Calculated properties

1. tetragonal LaPd2Ge2 in I4/mmm, uniaxial [100] strain of +1%: DFT-PBE mean atomic volume 20.2 A^3/atom
2. trigonal Ag3In in P-3m1, +1.2% biaxial strain parallel to (0001): DFT (LDA) lowest optical-branch frequency at the BZ center (negative for an imaginary mode) 54.78 cm-1
3. IrCoNiSi6 in I4mm: SevenNet-l3i5 (machine-learned potential) lowest optical-branch frequency at the BZ center (negative for an imaginary mode) 90.85 cm-1
4. cubic PZO: DFT-PBE E_f -2.58 eV atom⁻¹
5. trigonal Zr2Ta in P3m1: PET-MAD-S 1.6 (machine-learned potential) E_f 0.14 eV atom⁻¹
6. perovskite holmium chromite: PBE+U mean atomic volume 11.3 A^3/atom
7. monoclinic ZrTa5N6 in C2/m: DFT-PBEsol mean bond length between the Ta site and its 6 nearest neighbours 2.198 angstrom
8. Ta in Im-3m: DFT-PBE bulk modulus B_0 194 GPa [experiment: bulk modulus 197 GPa (polycrystal, 293 K)]
9. β-NaFeO2-type magnesium silicon nitride: DFT-PBEsol a 5.278 angstrom, lattice parameter b 6.473 angstrom, c 4.996 angstrom, calculated density 3.129 g cm⁻³, mean nearest-neighbour (NN) spacing 1.827 angstrom, d_min(Mg–any atom) 2.071 angstrom [experiment: a = 5.282, b = 6.459, c = 4.986 Å (293 K, powder XRD, on the paper's own axes), density 3.12 g/cm³ (X-ray density, X-ray powder diffraction)]
10. tetragonal indium tantalate in P-4m2: GW (G0W0@PBE) computed E_g (direct) 4.490 eV
11. SnSi5C6 in Cm: PET-OMAD-S (machine-learned potential) Hill shear modulus 143.4 GPa, polycrystalline Young's modulus (Hill) 346.1 GPa
12. monoclinic TaVMoSi6 in P2, +2.4% biaxial strain parallel to (001): DFT-r2SCAN DOS within ~0.2 eV of E_F 0.419 states/eV per atom